NASICON-type Li3Fe2(PO4)3: theory against experiment

Volume. Calculations give 11.29 Å³/atom with r2SCAN+U. Experiment gives 11.21 Å³/atom (diffraction) and 11.19 Å³/atom (diffraction).